Simulation summary

Task: estimate the DFT (PBEsol) result for ScBa2BiO6 in P4/mmm.
Answer: volume 14.8 Å³ per atom

Q: What does DFT (PBE) give for TiNbN2 in P4/mmm?
A: The volume is 10.2 Å³ per atom.

Q: What does DFT (PBE) give for cubic perovskite SrFeO3 in Pm-3m (opposite spins on successive (111) layers)?
A: The volume is 11.5 Å³ per atom.

Task: estimate the MACE-MPA-0 (machine-learned potential) result for Na3MnCPO7 in P21/m (-1.6% uniaxial strain parallel to [010]).
Answer: volume 12.5 Å³ per atom
When unstrained Na3MnCPO7 (P21/m) is measured, the volume is 12.04 Å³/atom (diffraction).

Task: estimate the DFT (PBE) result for ordered Ga0.5Al0.5N in P3m1 (+2.4% equibiaxial strain in (0001)).
Answer: volume 11.6 Å³ per atom

Q: What does DFT (PBE) give for PtAl in R-3m?
A: The volume is 15.2 Å³ per atom.

Q: What does LAK give for ordered Cd0.5Hg0.5Se in P4/mmm?
A: The volume is 25.2 Å³ per atom.

Q: What does r2SCAN meta-GGA give for Ga3AsSb2 in I-4m2 (-2.4% uniaxial strain parallel to [001])?
A: The volume is 26.5 Å³ per atom.

Task: estimate the DFT-LDA result for NbMo3Te8 in P-6m2.
Answer: volume 24.7 Å³ per atom

Q: What does WC give for AgCu2In in F-43m (6 GPa)?
A: The volume is 14.6 Å³ per atom.

Task: estimate the GFN1-xTB (tight binding) result for α-Si3N4 (+0.75% equibiaxial strain in (0001)).
Answer: volume 11.5 Å³ per atom
As measured, unstrained Si3N4 (P31c) has a volume of 10.49 Å³/atom (diffraction).

Q: What does PET-OMat-S+D3(BJ) (machine-learned potential) give for Na4BaN2 in I41/amd (4 GPa)?
A: The volume is 19.5 Å³ per atom.

Task: estimate the MACE-MPA-0 (machine-learned potential) result for Al4HfNbC5 in R3m.
Answer: volume 11.7 Å³ per atom

Task: estimate the DFT (PBEsol) result for rutile-type ZrO2 in P42/mnm.
Answer: volume 12.7 Å³ per atom
In the lab, ZrO2 (P21/c) shows a volume of 11.73 Å³/atom (298 K, diffraction).

Q: What does DFT (PBEsol) give for SiC in P3m1 (-0.75% equibiaxial strain in (0001))?
A: The volume is 10.2 Å³ per atom.
Experiment gives unstrained SiC (R3m) a volume of 10.33 Å³/atom (diffraction).

Q: What does MACE-MPA-0 (machine-learned potential) give for InGa2AlO6 in Cm (+0.5% biaxial strain in the (001) plane)?
A: The volume is 11.6 Å³ per atom.

Task: estimate the BLYP result for Ga2NP in R3m (9 GPa).
Answer: volume 15.8 Å³ per atom

Q: What does DFT (PBEsol) give for TaNbN2 in Cm?
A: The volume is 10.7 Å³ per atom.

Q: What does r2SCAN meta-GGA give for PbSnSeTe in P4/mmm (-1.5% uniaxial strain parallel to [100])?
A: The volume is 30.9 Å³ per atom.

Q: What does AM05 give for CGeSi14 in P-42m?
A: The volume is 18.9 Å³ per atom.

Q: What does PET-MAD-S 1.6 (machine-learned potential) give for AuCuSn2 in P-3m1 (+1.6% equibiaxial strain in (0001))?
A: The volume is 21.2 Å³ per atom.

Task: estimate the DFT-LDA result for ordered Ca0.5Sr0.5SnO3 in P4/mmm.
Answer: volume 13.0 Å³ per atom

Q: What does GFN1-xTB (tight binding) give for Ge3Si in P-6m2?
A: The volume is 23.7 Å³ per atom.

Q: What does SevenNet-0 (machine-learned potential) give for ordered InP0.375As0.25Sb0.375 in Pm?
A: The volume is 30.8 Å³ per atom.

Task: estimate the DFT (PBEsol) result for Ga5AlN6 in Cm.
Answer: volume 11.2 Å³ per atom

Q: What does SCAN give for AgAl in P-6m2 (+0.8% equibiaxial strain in (0001))?
A: The volume is 16.3 Å³ per atom.
In experiments on unstrained AgAl (R-3m), the volume is 17.18 Å³/atom (diffraction).

Task: estimate the DFT (PBEsol) result for AlMoPt2 in Pmm2.
Answer: volume 14.7 Å³ per atom

Task: estimate the GFN1-xTB (tight binding) result for NbWMo2S8 in Cm (+1.2% uniaxial strain parallel to [010]).
Answer: volume 17.0 Å³ per atom

Q: What does PET-OMAD-S (machine-learned potential) give for Hf2ZrCN2 in Imm2 (+1% biaxial strain in the (001) plane)?
A: The volume is 12.0 Å³ per atom.

Q: What does PET-OMat-S (machine-learned potential) give for CuAlSiSe4 in I-4 (-1.5% biaxial strain in the (001) plane)?
A: The volume is 22.9 Å³ per atom.

Q: What does rev-vdW-DF2 give for WAsI in P-6m2?
A: The volume is 21.5 Å³ per atom.

Task: estimate the DFT (PBEsol) result for CoNi3GeSi3 in Pm (6 GPa).
Answer: volume 11.7 Å³ per atom